First-principles data

According to PET-OMat-S (machine-learned potential), Pb<sub>2</sub>CGe(11-20) surface [R3m] (4.9 Å thin film) has a surface energy γ of 0.51 J/m².

At the SCAN level, La on the Ca site (La<sub>Ca</sub>) in CaIn<sub>2</sub> [P6<sub>3</sub>/mmc] (site fraction 1/12) shows a density of electronic states g(E) within roughly 0.4 eV on either side of the Fermi level of 0.213 states/eV per atom.

According to PBEsol, ordered Li<sub>2</sub>TiSi<sub>0.5</sub>Ge<sub>0.5</sub>O<sub>5</sub> [P-4m2] has a volume of 10.4 Å³/atom.

According to PET-OMat-S (machine-learned potential), CuAl2-type Ta<sub>2</sub>Ni(101) surface [I4/mcm] (9.6 Å thin film) has a surface energy γ of 2.63 J/m².

At the LDA level, Ti3CN2 [I4/mmm] shows a density of electronic states g(E) within roughly 0.4 eV on either side of the Fermi level of 0.331 states/eV per atom.

At the r²SCAN level, Si<sub>2</sub>CGe(11-20) surface [P3m1] (3.5 Å thin film) shows a calculated energy gap of 0.28 eV.

At the PBE level, NdGaO<sub>3</sub> [R-3c] shows a maximum local spin moment of 3.001 Bohr magnetons. Experimentally, NdGaO3 (Pnma) has an ordered moment of 1.1 μB (for Nd, roughly, below about 1 K, by neutron diffraction, on a powder).

At the PBEsol level, Zr on the Ti site (Zr<sub>Ti</sub>) (site 1 of 2) in ordered Ba<sub>0.5</sub>Sr<sub>0.5</sub>TiO<sub>3</sub> [Cm] (site fraction 1/6) (remark: doubtful) shows a substitutional energy of -0.56 eV.

At the r²SCAN level, Al on the Si site (Al<sub>Si</sub>) (site 2 of 3) in WSiC<sub>2</sub> [P3m1] (site fraction 1/12) shows a lattice parameter along the a axis of 3.111 Å, a unit cell dimension c of 16.62 Å, a mean dopant–neighbour distance over the 4 closest atoms of 2.003 Å and a change in cell volume per atom of 0.662 %.

According to HSE06@PBE, InAl<sub>2</sub>As<sub>3</sub>(11-20) surface [P3m1] (8.3 Å thin film) has an ionization potential of 5.60 eV.

According to PBE0@PBE, YNbO<sub>4</sub>(001) surface [P2/c] (8.0 Å thin film) has an electron affinity χ of 2.53 eV.

According to PET-OMat-S (machine-learned potential), pyrite-type PtBi<sub>2</sub>(001) surface (10.3 Å thin film) has a surface energy γ of 0.35 J/m².